DFT results

Be9Mg2Ga in P-62m
functional: r²SCAN
volume: 11 Å³/atom

In2Al5AsSb4P2 in Cm
functional: PET-MAD-S 1.6 (machine-learned potential)
volume: 27 Å³/atom

ordered ZnS0.75Se0.25 in Cm
functional: MACE-MPA-0 (machine-learned potential)
volume: 21 Å³/atom

ordered Mg0.5Cd0.5Te in I-42d
functional: PET-OMAD-S+D3(BJ) (machine-learned potential)
volume: 33 Å³/atom

Pt2Mo-type VNi2
functional: PBEsol
volume: 11 Å³/atom
experimental value: volume 11.57 Å³/atom (diffraction)

LuTlPI in R3m
functional: rev-vdW-DF2
volume: 30 Å³/atom

MoSTe in R3m
functional: PBE+D3(BJ)
volume: 20 Å³/atom

CaCdC2O6 in P2_1/c
functional: PBE
volume: 13 Å³/atom

TeSe2 in P1
functional: PBEsol
volume: 26 Å³/atom

SnPt2S2Se4 in C2
functional: r²SCAN+D3(BJ)
volume: 23 Å³/atom

Y4As2S3 in P-6m2
functional: r²SCAN
volume: 26 Å³/atom

ordered Hg0.25Zn0.75S in Cm
functional: PBEsol
volume: 21 Å³/atom